First-principles data

Compound	Space group	Case	observed	Method	Remark	Theoretical electronic band gap [eV]
CoTi2Sb	P21/m	-	-	HISS	-	0.00
Cu2Ag2EuBaGe4	C222	under uniaxial strain of +2% in the [001] direction, other dimensions fixed	-	HSE06	-	0.00
V3PO7	R3m	UUD spin structure	-	PBE0	doubtful	3.72
GaInMn2La6S14	P3	non-spin-polarized	-	r2SCAN+rVV10	-	0.32
C14H4Br10	P-1	pressurized to 3 GPa	-	rVV10	-	2.07
WTi2S2Se2Te2	P3m1	-	-	HISS	-	0.00
Li2MnZrSe4	P2/m	spins alternating (001) planes	-	HSE06	-	0.61
2H-CrCuO2	-	under biaxial strain of +1.5% in the (0001) plane, other dimensions fixed	unstrained CrCuO2 (R-3m): band gap = 3.2 eV	PBEsol+DMFT	-	1.86
MoV2CrN4	P-3m1	biaxial ε∥ = +1%, (0001) plane	-	PBEsol+DMFT	-	0.00
h-ZrRuP	P-62m	-1% biaxial strain in the (11-20) plane	unstrained ZrRuP (P-62m): band gap = 0 eV (a metal, no gap)	r²SCAN	-	0.00
CuRhW2Nb4	R-3m	-	-	HISS	-	0.00
YFe2C2	I4/mmm	on the lattice of LaFe2C2	-	HISS	-	0.00
Nb2PdSe6	C2/m	biaxial ε∥ = -0.5%, (100) plane	-	r²SCAN	-	0.00
AgH4C2N3O2	P21/c	-	-	GW (G0W0@PBEsol)	-	4.23
PbBa2Te3	P-3m1	biaxial ε∥ = +2%, (0001) plane	-	HSE06	-	2.14
beta-WB	-	biaxial ε∥ = +2.4%, (001) plane	unstrained WB (β, orthorhombic Bf CrB-type, Cmcm): band gap = 0 eV (metallic, no gap)	AM05	-	0.00
TiY4N5	I4/m	-	-	HSE06	-	0.00
Zn6IrCaBa	P3m1	-	-	LDA+U	-	0.00
Au5Al	P4/mmm	-0.8% biaxial strain in the (001) plane	-	r²SCAN	-	0.00
Hf2Ti2O7	C2/m	-	-	r²SCAN	-	0.46
WCr2PtC	P4/mmm	on the lattice of WCr2PtN	-	LDA	-	0.00
B1 RbF	-	under uniaxial strain of -2% in the [110] direction	unstrained RbF (rock salt, Fm-3m): band gap = 10.3 eV (mostly low-temperature values)	PBEsol+SOC	-	5.64
Rh2Ta	Cmmm	biaxial ε∥ = +1.5%, (100) plane	-	r²SCAN	-	0.00
NiVNb2	Ama2	under uniaxial strain of -0.8% in the [010] direction	-	r²SCAN	-	0.00
KLaHf2O6	Amm2	-	-	BLYP	-	3.55
GaBPAs	Pmm2	-	-	HSE06	-	0.86
Na3SeH	Pm-3m	-	-	PBEsol	-	2.80
La6As2P3Te	C2/m	-	-	PBEsol	-	0.00
Al4AsSb3	I-42m	-	-	evGW0@r2SCAN	-	1.81
Ti3Pt2NiSi3	Cm	-	-	DD-RSH-CAM	-	1.11
NiIrRaSe6	P312	using the RaIrPtSe6 cell parameters	-	HSE06	-	0.00
Mg2SiO4	P-3m1	-0.8% biaxial strain in the (0001) plane	unstrained Mg2SiO4 (forsterite, Pnma): band gap = 7.8 eV	PBEsol+D3(BJ)	-	4.86